Simulation summary

Task: estimate the r2SCAN result for CsTiTe2 (C2/c).
Answer: atomic volume 42.8 Å³/atom

Task: estimate the PET-MAD-S 1.6 (machine-learned potential) result for BaAgSi (P213).
Answer: atomic volume 27.6 Å³/atom

Task: estimate the SevenNet-l3i5+D3(BJ) (machine-learned potential) result for antimony pentaselenide (Sb2Se5) (#12).
Answer: atomic volume 29.8 Å³/atom

Task: estimate the r2SCAN result for NbW3Mo8 (#65).
Answer: atomic volume 15.9 Å³/atom

Q: What does r2SCAN give for lanthanum fluoride (LaF3) (#194)?
A: The atomic volume is 13.7 Å³/atom.
When LaF3 (P63/mmc) is measured, the volume is 13.70 Å³/atom (diffraction).

Task: estimate the HSE06+D3(BJ) result for PtNiS4 (#2).
Answer: atomic volume 15.8 Å³/atom

Task: estimate the r2SCAN result for Ti3NbMo2Al4 (P1).
Answer: atomic volume 16.0 Å³/atom

Task: estimate the PET-OMat-S (machine-learned potential) result for Sc3FeGa3Sn2 (P-62m).
Answer: atomic volume 19.5 Å³/atom

Q: What does SevenNet-0 (machine-learned potential) give for YPd4Sb2 (#136)?
A: The atomic volume is 19.5 Å³/atom.

Q: What does r²SCAN+D4 give for ordered K0.4Li0.6Br (#12)?
A: The atomic volume is 26.8 Å³/atom.

Task: estimate the PBEsol+D3(BJ) result for K2Rb2CdP2 (#160).
Answer: atomic volume 34.9 Å³/atom

Task: estimate the PET-OMAD-S (machine-learned potential) result for Cu4Ag2PdIn3Sn2 (Pm).
Answer: atomic volume 19.0 Å³/atom

Q: What does r2SCAN give for HfV3 (#225)?
A: The atomic volume is 15.3 Å³/atom.

Q: What does r2SCAN give for Ti4Mo (I4/m)?
A: The atomic volume is 16.8 Å³/atom.

Task: estimate the PBEsol result for CaRhSn2 (Cmcm).
Answer: atomic volume 21.7 Å³/atom

Q: What does SevenNet-l3i5 (machine-learned potential) give for CuAgSi4P6 (Cm)?
A: The atomic volume is 18.6 Å³/atom.

Task: estimate the r2SCAN result for YScTa2O8 (#3).
Answer: atomic volume 12.2 Å³/atom

Q: What does EAM (force field) give for FeCoNiAu3 (#6) (remark: doubtful: it relaxed to a cell whose proportions differ from the given one's by over 8%)?
A: The atomic volume is 14.1 Å³/atom.

Task: estimate the EAM (force field) result for titanium (Ti) (#166).
Answer: atomic volume 17.9 Å³/atom
In experiments on Ti (P63/mmc), the volume is 17.66 Å³/atom (diffraction).

Q: What does r²SCAN+rVV10 give for Zr2CoNi (P21/m)?
A: The atomic volume is 16.1 Å³/atom.

Q: What does r2SCAN give for Ti3Nb2MoSi2 (#5)?
A: The atomic volume is 15.6 Å³/atom.

Task: estimate the r²SCAN+SOC result for LaYSn2 (#6).
Answer: atomic volume 30.0 Å³/atom

Task: estimate the rev-vdW-DF2 result for HfSTe (#11).
Answer: atomic volume 27.1 Å³/atom

Task: estimate the r²SCAN+D4 result for ZnSiSb2 (I-42d).
Answer: atomic volume 27.1 Å³/atom

Q: What does r2SCAN give for Sr2FeO3 (#71)?
A: The atomic volume is 15.0 Å³/atom.

Task: estimate the r²SCAN+SOC result for SrAuCuSi2 (#119).
Answer: atomic volume 18.5 Å³/atom

Q: What does r2SCAN give for TaNbNi (#70)?
A: The atomic volume is 15.5 Å³/atom.

Q: What does r²SCAN+rVV10 give for Pd2Ni2AgIn5 (#156)?
A: The atomic volume is 18.3 Å³/atom.

Task: estimate the SCAN+rVV10 result for Rh2Ir3Pt3 (#21).
Answer: atomic volume 13.9 Å³/atom

Q: What does HSE06 give for Sr5Nb4O15 (#164)?
A: The atomic volume is 13.3 Å³/atom.
When Sr5Nb4O15 (P-3c1) is measured, the volume is 13.30 Å³/atom (293 K, diffraction).

Task: estimate the PET-OMAD-S (machine-learned potential) result for Zr2IrPtSi2 (#31).
Answer: atomic volume 15.9 Å³/atom

Q: What does PET-MAD-S 1.6 (machine-learned potential) give for Y3Te2Se (#139)?
A: The atomic volume is 27.7 Å³/atom.